Simulation summary

Formula & Symmetry & System & Theory & Result & measured \\
\hline
Pt2CuGa & Cmmm & - & r2SCAN & volume 14.0 Å³/atom & - \\
BaNb$_{2}$O$_{6}$ (barium metaniobate) & R3m & - & r2SCAN & calculated least direct gap 3.60 eV & BaNb2O6 (C2221): band gap = 3.77 eV (powder, diffuse reflectance) \\
ScZn$_{2}$ & Imma & - & r2SCAN & net magnetic moment 0.00 μB/atom & - \\
LiBeAs & P4/nmm & temperature: 300 & PET-OMAD, anharmonic (SCPH), static frequency at 300 K, on a structure that the potential relaxed and DFT didn't & static frequency of the lowest optical mode at Γ at 300 K by SCPH in a learned potential 112 cm⁻¹ & - \\
rhombohedral perovskite cesium germanium bromide & - & - & HISS & calculated band gap by HISS 1.74 eV; calculated excess of the least direct gap over the band gap by HISS 0.00 eV & - \\
Be$_{2}$As$_{2}$Te & P222$_{1}$ & - & r2SCAN & volume 21.4 Å³/atom & - \\
SrLaON & P4/mmm & - & a calculation of effective masses (r2SCAN on HSE06's structure, without spin-orbit coupling) & distance from the holes' edge to the other spin's 0.00 eV; mean mass of the heavier carrier in r2SCAN 0.65 mₑ & - \\
LiAg$_{4}$SbO$_{4}$ & P2/c & - & r2SCAN+rVV10 & density 8.11 g/cm³; energy above competing phases 22 meV/atom; cohesive energy 3.84 eV/atom; states at Fermi level 0.08 per eV per atom & - \\
PdPtGa & Pnma & - & r2SCAN & mean absorption of a small sphere in water from 700 to 1350 nm 4.6 μm² per μm³; mean absorption of a small sphere in water from 400 to 700 nm 18.0 μm² per μm³ & - \\
Sr$_{2}$C$_{6}$P & P$\bar{3}$m1 & - & r2SCAN+rVV10 & ratio of the second-greatest to the greatest of the three principal plasma energies 1 & - \\
4H-lead iodide & - & - & PBEsol, with HSE06's band energies & momentum relaxation time of electrons 8 fs; electron mobility from full matrix elements, along the best axis 46 cm²/(V s); electrons' density-of-states mass on HSE06's bands 0.53 mₑ; size of the Seebeck coefficient with 10¹⁸ electrons per cm³, by that model 410 μV/K; weighted electron mobility, the mobility times the density-of-states mass to the power 3/2 14 cm²/(V s); electron mobility along c, where the crystal is tetragonal, trigonal or hexagonal 14 cm²/(V s) & - \\
Na$_{2}$(NO$_{3}$)(OH) & Cm & - & the Bethe-Salpeter equation (on r2SCAN's bands) & binding energy of the lowest singlet exciton by the Bethe-Salpeter equation 3.924 eV; height of the first bright exciton above the lowest singlet 2177 meV; total oscillator strength of the first bright exciton 0.62 per nm³; height of the lowest singlet exciton above the lowest triplet 420.5 meV & - \\